First-principles data

Task: estimate the rev-vdW-DF2 result for Al₂B₄N₅P (No. 38).
Answer: lattice constant a 6.316 Å, lattice constant b 2.642 Å, lattice constant c 15.65 Å, density 2.520 g/cm³ and mean distance to the nearest neighbour 1.556 Å

Task: estimate the DFT-PBEsol result for PdNiGe (No. 129) ((001) in-plane biaxial strain of +1.5%).
Answer: lattice constant a 3.640 Å, lattice constant c 6.132 Å, density 9.719 g/cm³, mean distance to the nearest neighbour 2.386 Å, shortest distance from Pd to its first shell of neighbours 2.437 Å and longest distance from Pd to its first shell of neighbours 3.110 Å
Measurements on unstrained PdNiGe (PbFCl type, P4/nmm) find a = 3.595, c = 6.272 Å (X-ray diffraction) and a density of 9.74 g/cm³ (X-ray density, X-ray diffraction).

Q: What does PBE+D3(BJ) give for ordered Hf₀.₅Zr₀.₅GeO₄ (No. 25) (at 8 GPa)?
A: The lattice constant a is 3.373 Å, the lattice constant b is 3.442 Å, the lattice constant c is 10.52 Å, the density is 7.381 g/cm³, the mean distance to the nearest neighbour is 1.941 Å and the shortest distance from Ge to its first shell of neighbours is 1.891 Å.

Q: What does DFT-PBEsol give for LiTiWO5 (Amm2) (-0.75% uniaxial strain along [001])?
A: The lattice constant a is 10.11 Å, the lattice constant b is 3.795 Å, the lattice constant c is 9.636 Å, the density is 5.723 g/cm³, the mean distance to the nearest neighbour is 1.875 Å and the shortest distance from O to its first shell of neighbours is 1.799 Å.

Q: What does DFT (LDA) give for sinoite (disilicon dinitride oxide)?
A: The lattice constant a is 8.864 Å, the lattice constant b is 5.484 Å, the lattice constant c is 4.835 Å, the density is 2.831 g/cm³, the mean distance to the nearest neighbour is 1.659 Å and the shortest distance from N to its first shell of neighbours is 1.715 Å.
Experiment gives it a = 8.843, b = 5.473, c = 4.835 Å (diffraction, on the paper's own axes) and a density of 2.8 g/cm³ (theoretical (fully dense) density).

Q: What does DFT-PBEsol give for CrTiHfN₃ (No. 44) ((001) in-plane biaxial strain of +1%)?
A: The lattice constant a is 3.069 Å, the lattice constant b is 4.360 Å, the lattice constant c is 8.937 Å, the density is 8.897 g/cm³, the mean distance to the nearest neighbour is 2.098 Å and the shortest distance from Hf to its first shell of neighbours is 2.161 Å.

Task: estimate the DFT-PBE result for LaCrGe₃ (No. 194) (magnetic ordering: ferromagnetic).
Answer: lattice constant a 6.211 Å, lattice constant c 5.767 Å, density 7.046 g/cm³ and mean distance to the nearest neighbour 2.635 Å
Experiment gives LaCrGe3 (hexagonal perovskite, P63/mmc) a = 6.169, c = 5.752 Å (5 K, neutron powder diffraction).

Q: What does PBE+D3(BJ) give for vanadyl arsenate (No. 2) ((001) in-plane biaxial strain of +3%)?
A: The lattice constant a is 6.091 Å, the lattice constant b is 6.531 Å, the lattice constant c is 6.642 Å, the density is 3.070 g/cm³, the mean distance to the nearest neighbour is 1.681 Å and the shortest distance from V to its first shell of neighbours is 1.562 Å.

Task: estimate the DFT-PBEsol result for AlBNSb (No. 160).
Answer: lattice constant a 3.398 Å, lattice constant c 17.32 Å, density 4.991 g/cm³ and mean distance to the nearest neighbour 1.843 Å

Task: estimate the DFT-PBEsol result for manganese selenide (No. 166).
Answer: lattice constant a 3.752 Å, lattice constant c 9.150 Å, density 5.979 g/cm³, mean distance to the nearest neighbour 2.649 Å, shortest distance from Se to its first shell of neighbours 2.649 Å and longest distance from Se to its first shell of neighbours 2.649 Å
As measured, MnSe (Fm-3m) has a density of 5.59 g/cm³.

Q: What does DFT-PBEsol give for ordered Mo₀.₈₇₅W₀.₁₂₅ (No. 229)?
A: The lattice constant a is 6.268 Å, the density is 11.54 g/cm³, the mean distance to the nearest neighbour is 2.714 Å, the shortest distance from Mo to its first shell of neighbours is 2.714 Å and the longest distance from Mo to its first shell of neighbours is 2.714 Å.

Q: What does DFT-PBE give for ordered Cd₀.₃₇₅Zn₀.₆₂₅O (No. 6)?
A: The lattice constant a is 8.092 Å, the lattice constant b is 3.388 Å, the lattice constant c is 8.145 Å, the density is 5.917 g/cm³, the mean distance to the nearest neighbour is 2.034 Å and the β of the conventional cell is 95.55 °.

Q: What does rev-vdW-DF2 give for TaMoTe₄ (No. 187)?
A: The lattice constant a is 3.606 Å, the lattice constant c is 13.89 Å, the density is 8.357 g/cm³ and the mean distance to the nearest neighbour is 2.768 Å.

Q: What does PBE+U give for LiFe₂P₂O₈ (No. 8)?
A: The lattice constant a is 8.137 Å, the lattice constant b is 5.413 Å, the lattice constant c is 6.395 Å and the β of the conventional cell is 91.20 °.

Task: estimate the DFT-PBEsol result for alpha-tellurium dioxide (No. 92).
Answer: lattice constant a 4.821 Å, lattice constant c 7.447 Å, density 6.125 g/cm³, mean distance to the nearest neighbour 1.918 Å and shortest distance from Te to another atom 1.918 Å
Experimentally, TeO2 (P41212) has a = 4.81, c = 7.613 Å (paratellurite, tetragonal) and a density of 5.99 g/cm³ (tetragonal, 298 K, X-ray density).

Q: What does DFT-r2SCAN give for Ga₅AlN₆ (No. 146) (uniaxial strain ∥ [0001]: +0.5%)?
A: The lattice constant a is 5.492 Å, the lattice constant c is 15.56 Å, the density is 5.633 g/cm³, the mean distance to the nearest neighbour is 1.924 Å, the shortest distance from Ga to its first shell of neighbours is 1.942 Å and the longest distance from Ga to its first shell of neighbours is 1.964 Å.

Q: What does DFT-PBE give for K₄Ni₇Si₂ (No. 166)?
A: The lattice constant a is 5.583 Å and the lattice constant c is 27.42 Å.

Task: estimate the DFT-r2SCAN result for pyrochlore Y2Ge2O7 (Fd-3m).
Answer: lattice constant a 9.925 Å, density 5.911 g/cm³, mean distance to the nearest neighbour 1.977 Å, shortest distance from Ge to its first shell of neighbours 1.912 Å and longest distance from Ge to its first shell of neighbours 1.912 Å

Q: What does DFT-PBEsol give for HfNiSi₄ (No. 13) (at 12 GPa)?
A: The lattice constant a is 5.531 Å, the lattice constant b is 4.681 Å, the lattice constant c is 6.038 Å, the density is 7.463 g/cm³, the mean distance to the nearest neighbour is 2.448 Å and the shortest distance from Ni to its first shell of neighbours is 2.348 Å.

Task: estimate the DFT-PBE result for In₃V₃N₈ (No. 174).
Answer: lattice constant a 8.664 Å, lattice constant c 3.290 Å, density 4.732 g/cm³, mean distance to the nearest neighbour 1.859 Å, shortest distance from V to its first shell of neighbours 1.730 Å and longest distance from V to its first shell of neighbours 1.888 Å

Q: What does DFT-PBE give for body-centered cubic nickel?
A: The lattice constant a is 2.801 Å, the density is 8.872 g/cm³ and the mean distance to the nearest neighbour is 2.426 Å.
In experiments on Ni (Fm-3m), the density is 8.9 g/cm³ (fibre). In experiments on Ni (bcc, Im-3m), a = 2.82 Å (film, for GaAs(001), epitaxial on GaAs(001), grown at 170 K).

Q: What does DFT-PBEsol give for NaSn₃ (No. 221)?
A: The lattice constant a is 4.678 Å, the density is 6.151 g/cm³, the mean distance to the nearest neighbour is 3.308 Å, the shortest distance from Na to its first shell of neighbours is 3.308 Å and the longest distance from Na to its first shell of neighbours is 3.308 Å.

Q: What does DFT-PBEsol give for HfSi₃CGe₃ (No. 25) ((100) in-plane biaxial strain of -1%)?
A: The lattice constant a is 3.897 Å, the lattice constant b is 7.102 Å, the lattice constant c is 5.505 Å, the density is 5.369 g/cm³, the mean distance to the nearest neighbour is 2.170 Å and the shortest distance from Hf to its first shell of neighbours is 2.171 Å.

Q: What does DFT-PBEsol give for Li3BiS3 (R3c) (at 15 GPa)?
A: The lattice constant a is 9.930 Å, the lattice constant c is 7.168 Å, the density is 5.306 g/cm³, the mean distance to the nearest neighbour is 2.366 Å, the shortest distance from S to its first shell of neighbours is 2.329 Å and the longest distance from S to its first shell of neighbours is 2.588 Å.